Computed values

At the PBE level, η-AuSn4 in Ccce shows a density of states within about 0.4 eV of the Fermi level of 0.431 states/eV per atom.

According to LDA, SnGe in P-6m2 has a formation energy of 0.05 eV per atom.

At the SCAN level, delta-MoN in P63mc shows a density of states within about 0.4 eV of the Fermi level of 0.373 states/eV per atom.

According to HSE06@PBE, an atomically thin sheet of monoclinic W2Mo2S5Se3 in Cm (1 layer) has a calculated band gap of 2.17 eV.

According to PBEsol, a neutral P-on-As antisite defect (site 3 of 4) in rhombohedral Al5PAs4 in R3m (40-atom cell, from the pure elements) has a formation energy of -0.27 eV.

At the PET-OMat-S+D3(BJ) (machine-learned potential) level, trigonal Cd6MgHg5S6Te6 in P31m shows a transverse speed of sound in a polycrystal of 1.424 km/s and an elastic Debye temperature of 154.2 K.

At the BLYP level, orthorhombic SnGeO4 in Pmmm shows a bulk modulus of 144 GPa.

At the PBEsol level, SnTe2 in I41/amd shows a density of states within about 0.4 eV of the Fermi level of 0.628 states/eV per atom.

According to r2SCAN, the (100) surface of Te2Se in C2 (14.4 Å film) has an electron affinity of 4.15 eV.

According to PBEsol, the (001) surface of monoclinic ZrO2 in P21/c (7.8 Å film) has an electron affinity of 3.31 eV. Experiment gives ZrO2 (phase not stated) an electron affinity of 2.07 eV.

At the PBEsol level, a neutral C vacancy in monoclinic Ti2HfCN2 in Cm (under -1.5% of biaxial strain in the (11-20) plane, 24-atom cell) shows a density of states within about 0.4 eV of the Fermi level of 0.345 states/eV per atom.

At the HSEsol level, the (0001) surface plane of geikielite (magnesium titanate) (18.5 Å film) shows an ionization energy of 6.81 eV.

At the LDA level, O incorporated on the F sublattice in tetragonal InH2F in P4/mmm (1 in 8) shows a density of states within about 0.4 eV of the Fermi level of 0.099 states/eV per atom.

According to rSCAN, rhombohedral InGaSSe in R3m has a calculated smallest direct gap of 1.276 eV.

At the MS2 level, A15 Mo3Al in Pm-3n shows a density of states within about 0.4 eV of the Fermi level of 0.441 states/eV per atom.

According to PBEsol, orthorhombic diruthenium phosphide in Pnma has a lattice constant a of 5.826 Å, a lattice constant b of 3.836 Å, a lattice constant c of 6.928 Å, a density of 10.00 g/cm³, a mean distance to the nearest neighbour of 2.271 Å and a shortest distance between two atoms of 2.258 Å. In the lab, it shows a = 5.902, b = 3.859, c = 6.896 Å (diffraction, on the paper's own axes) and a density of 9.855 g/cm³ (x-ray).

According to PBE, RuNiSi4 in P4/mmm has a bulk modulus of 157 GPa.

At the PBEsol level, FeTeSe in Pmn21 shows a formation energy of -0.34 eV per atom.

According to LDA, vanadium incorporated on the Mo sublattice in hexagonal WMoS4 in P-6m2 (25% V) has a calculated widest gap near the Fermi level of 0.630 eV and a calculated gap between filled and empty levels of 0.000 eV. When undoped WMoS4 (alloy, P63/mmc) is measured, the band gap is 1.4 eV (photoluminescence at ambient conditions).

According to HSE06@PBE, a hexagonal cadmium sulfide(11-20) slab (12.4 Å film) has an ionization energy of 6.73 eV. Experimentally, CdS (P63mc) has an ionisation energy of 7.26 eV (photoemission).

According to PET-MAD-S 1.6+D3(BJ) (machine-learned potential), Se incorporated on the Sb sublattice in trigonal GaAlAsSb in P3m1 (under -2% of biaxial strain in the (0001) plane (on the ordered crystal's own axes), 1 in 9) has a substitution energy of -0.81 eV.

At the HSE06@PBE level, an atomically thin sheet of monoclinic Bi3SbTe6 in Pm (1 layer) shows an electron affinity of 4.10 eV.

According to PBE, the (110) surface of zinc-blende CdSe in F-43m (6.6 Å film) has an ionization energy of 5.64 eV. As measured, CdSe (phase not stated) has an ionisation energy of 6.62 eV (single crystal, (110) face, 1x1 surface).

According to PBE+D2, monoclinic Li2H4O2BrCl in P21/m (remark: doubtful: it includes the strain energy of another functional's geometry) has an energy of mixing from LiH2OCl and LiH2OBr in the Cmcm structure of 4.487 meV/atom.